DFT results

The (010) surface of CdGe$_{2}$O$_{5}$ in P$\bar{1}$, No. 2 (9.9 Å thin film) was studied in LDA, where its calculated energy band gap equals 1.49 eV. NbTa$_{2}$Si$_{2}$ in P4/mbm, No. 127 was studied in rSCAN, where its calculated energy band gap equals 0.00 eV. The (100) surface of NiIrY$_{2}$ in P2$_{1}$/m, No. 11 (15.6 Å thin film) was studied in r²SCAN, where its calculated energy band gap equals 0.00 eV. The (100) surface of Zn5S4Te in I-4 (4.3 Å film) was studied in HSE06, where its calculated energy band gap equals 2.75 eV. Ag2SiSeTe2 in Cmc21 was studied in HSE06, where its calculated energy band gap equals 1.14 eV. Within HSE06, the (11-20) surface of InB3N4 in P3m1 (4.1 Å film) is found to have a calculated energy band gap of 1.42 eV. Within HISS, the (110) surface of ScHfP2 in I41/amd (7.4 Å film) is found to have a calculated energy band gap of 0.00 eV. Within N12-SX, PtGeS in Pca2$_{1}$, No. 29 is found to have a calculated energy band gap of 1.72 eV. In experiments on bulk Gd2O2S (P-3m1), the optical gap is 4.6 eV (roughly, at an unstated temperature). Within HSE03, the (11$\bar{2}$0) surface of hexagonal Gd$_{2}$O$_{2}$S in P$\bar{3}$m1, No. 164 (3.8 Å thin film) is found to have a calculated energy band gap of 3.39 eV. The (100) surface of GaPd$_{2}$BaSb in P4/nmm, No. 129 (9.3 Å thin film) was studied in v2-sregTM, where its calculated energy band gap equals 0.00 eV. The (110) surface of NiCoFe in P4/mmm, No. 123 (6.9 Å thin film) was studied in PBEsol, where its calculated energy band gap equals 0.00 eV. Within mBEEF, a (110)-oriented film of CuAuLa$_{2}$ (film thickness ~8 Å, plane indexed on the ordered lattice) is found to have a calculated energy band gap of 0.00 eV. Within HSE06, Hg$_{4}$MgTe$_{5}$ in R3m, No. 160 is found to have a calculated energy band gap of 0.28 eV. The (10$\bar{1}$0) surface of HfSc$_{2}$B$_{6}$ in P6/mmm, No. 191 (4.7 Å thin film) was studied in HSE12, where its calculated energy band gap equals 0.00 eV. Sr2Cu in Pnma was studied in HSE06, where its calculated energy band gap equals 0.00 eV. Within PBEsol, the (11$\bar{2}$0) surface of Nb$_{3}$ZrN$_{4}$ in P$\bar{6}$m2, No. 187 (7.5 Å thin film) is found to have a calculated energy band gap of 0.00 eV.